DFT results

With GGA-PBEsol, we obtain for NaAgS in No. 67 a heat of formation of -0.58 eV atom⁻¹.
Calculations on TaHfV2N4 in No. 25 with LDA yield a heat of formation of -1.58 eV atom⁻¹.
With r²SCAN, we obtain for CuAuAgIn in No. 119 a heat of formation of -0.06 eV atom⁻¹.
With HSE, we obtain for fluorite-type platinum dialuminide in No. 225 a heat of formation of -1.01 eV atom⁻¹. In the lab, it shows a formation enthalpy of -252 kJ/mol, or -0.8706 eV/atom (quoted from the de Boer and Pretorius compilations).
Calculations on cadmium aluminate in No. 111 with r²SCAN yield a heat of formation of -2.58 eV atom⁻¹. As measured, CdAl2O4 (cubic) has a formation enthalpy of -1916.9 kJ/mol, or -2.8382 eV/atom (298 K).
Calculations on AlAsSiSe in No. 156 with LDA yield a heat of formation of -0.36 eV atom⁻¹.
Calculations on CuCdAlTe3 in No. 8 with SCAN (remark: doubtful: it includes the strain energy of another functional's geometry) yield a heat of formation of -0.40 eV atom⁻¹.
Calculations on BaLuO6Cl in No. 149 with GGA-PBEsol yield a heat of formation of -1.37 eV atom⁻¹.
With PET-OMAD-S (machine-learned potential), we obtain for Sc2In3YN6 in No. 12 a heat of formation of -0.91 eV atom⁻¹.
With HSE, we obtain for Cd3Ga3Sb3SeS2 in No. 8 a heat of formation of -0.50 eV atom⁻¹.
Calculations on Ag2TiSe3 in Imm2 with r²SCAN yield a heat of formation of -0.64 eV atom⁻¹.
Calculations on HfSn3S3Se5 in No. 156 with LDA (remark: doubtful: it includes the strain energy of another functional's geometry) yield a heat of formation of -0.68 eV atom⁻¹.